Simulation summary

r²SCAN + SOC predicts that AuPd₆Co (P4/mmm) has a magnetocrystalline anisotropy constant of 1.47 MJ/m³, a magnetocrystalline anisotropy (MCA) of 1.1 meV per magnetic atom, an anisotropy field B_a of 9.6 T, a magnetic hardness parameter κ of 3.53 and an upper bound on (BH)_max of 29 kJ/m³.
r²SCAN + SOC predicts that ScFe6P4 (P-6m2) has a m_orb(Sc) for M ∥ [120] of -0.002 Bohr magnetons and an orbital moment μ_L of Sc for spins parallel to the a axis of 0.001 Bohr magnetons.
HSE06 gives a Vac_Mg center in SnMg₆O₈ (Fm3̄m) (remark: The perfect crystal gains by a distortion that a defect or a carrier set off in another calculation, so it is probably unstable at 0 K, and these numbers are for the undistorted form) a transition level ε(2+/1+) measured from the VBM of 0.52 eV.
r2SCAN gives WTa₂B₂ (P4/mbm) an energy of the lowest plasmon mode of 22.96 eV and a width of the hyperbolic frequency range of 0.00 eV.
r²SCAN + SOC predicts that LiVSi2O6 (P21/c) has an orbital moment μ_L of V for spins parallel to [0.65 0 1] of -0.038 Bohr magnetons.
HSE06 + SOC predicts that electrons in TiPtSi (F-43m) has a maximum power factor divided by relaxation time at 300 K with a Seebeck coefficient magnitude of at least 100 μV/K of 9.9 ×10¹⁰ W/(m K² s).
r²SCAN+U predicts that MnSbO₄ (I4₁md) has an electric field gradient (EFG) V_zz at manganese nuclei of -3.83 ×10²¹ V/m², an EFG asymmetry parameter η at the Mn site of 0.58, a magnitude of e²qQ/h at the Mn site of 30.5 MHz, a highest Mn NQR frequency of 8.65 MHz, an electric field gradient (EFG) V_zz at antimony nuclei of -4.92 ×10²¹ V/m² and an EFG asymmetry parameter η at the Sb site of 0.39.
r²SCAN + SOC gives 3R-silver chromium dioxide a magnetocrystalline anisotropy constant of -0.34 MJ/m³ and a magnetocrystalline anisotropy (MCA) of -0.10 meV per magnetic atom.
r2SCAN gives Sr₂V₂O₇ (distrontium divanadate) (C2/m) (at 300 K) a percentage share of four-phonon interactions in the scattering of heat-conducting phonons of 10 and a coherence contribution to lattice thermal conductivity in percent of 11.
r2SCAN predicts that ordered Hf₀.₅Ti₀.₅O₂ (P1̄) has a m_pol (holes) of 4.9 m₀.
r²SCAN+rVV10 predicts that P42/mnm MgF2(101) on I41/amd NbBO4(110) has an interface dipole of -1.87 eV.
r²SCAN+rVV10 gives PuHgCsSe₃ (Cmcm) an electric field gradient (EFG) V_zz at mercury nuclei of -19.5 ×10²¹ V/m² and an EFG asymmetry parameter η at the Hg site of 0.24.
HSE06 predicts that a Hᵢ center in Zn₂CuCa₂P₃ (P6₃/mmc) has a transition level ε(0/1-) measured from the VBM of 0.02 eV and a transition level ε(0/1-) measured down from the CBM of 0.87 eV.
r²SCAN shifted to the HSE06 gap gives ReMgLi₄O₆ (C2) a 589 nm refractive index of 1.06 and an α at 589 nm (direct transitions only) of 20 per μm.
r²SCAN with HSE06 band edges predicts that a Znᵢ center in trirutile zinc antimonate (in the growth that favours it most) (remark: further charges may be stable) has a formation energy in the +1 charge state with the Fermi level at the valence band maximum of -0.69 eV.
r2SCAN predicts that Al₂GaCo (Cmcm) has an a* of 0.00, a b* of -4 and a CIE 1976 a,b chroma of 4.
r2SCAN gives the 197Au Mössbauer effect in AuSc₃C (Imma) a quadrupole splitting (QS) at the Au site of -1.94 mm/s, an electric field gradient (EFG) V_zz at gold nuclei of -17.3 ×10²¹ V/m² and an EFG asymmetry parameter η at the Au site of 0.58.
r2SCAN predicts that Ca2CoIrN2 (Pmmm) has a magnitude of e²qQ/h at the Co site of 13.0 MHz, an electric field gradient (EFG) V_zz at iridium nuclei of -57.9 ×10²¹ V/m², an EFG asymmetry parameter η at the Ir site of 0.03, a magnitude of e²qQ/h at the Ir site of 1142 MHz and a highest Ir NQR frequency of 571 MHz.
r²SCAN+rVV10 predicts that HgTlICl₂ (P2₁/m) has an electric field gradient (EFG) V_zz at thallium nuclei of -4.06 ×10²¹ V/m², an electric field gradient (EFG) V_zz at mercury nuclei of 32.1 ×10²¹ V/m², an EFG asymmetry parameter η at the Hg site of 0.87, a magnitude of e²qQ/h at the Hg site of 301 MHz and a highest Hg NQR frequency of 168 MHz.
r²SCAN+rVV10 gives AuNa₂Sb (Cmcm) a magnitude of e²qQ/h at the Au site of 535 MHz and a highest Au NQR frequency of 282 MHz.
r²SCAN + SOC gives PdHg₂Rb₂Cl₈ (C2/m) (remark: The holes are so heavy that they may hop rather than move in bands, which the calculation assumes) an undoped Seebeck coefficient along the second-best conducting direction at 900 K of 267 uV/K and a thermoelectric power of the undoped crystal along its least conducting principal axis at 900 K of 82 uV/K.
Experiment gives Cu2SiS3 (Cc) a band gap of 2.56 eV (powder). GW (G₀W₀@r²SCAN) gives Cu2SiS3 (Imm2) a computed direct gap E_g^dir of 1.31 eV, a computed energy gap including spin-orbit interaction of 1.26 eV and a computed E_g^dir (with SOC) of 1.31 eV.
r²SCAN+rVV10 shifted to the HSE06 gap predicts that Sr2AgN (R-3m) has an α at 589 nm (direct transitions only) of 36 per μm.
r2SCAN predicts that C14 Laves phase Re₂Sm has a formation energy per atom of -0.10 eV atom⁻¹.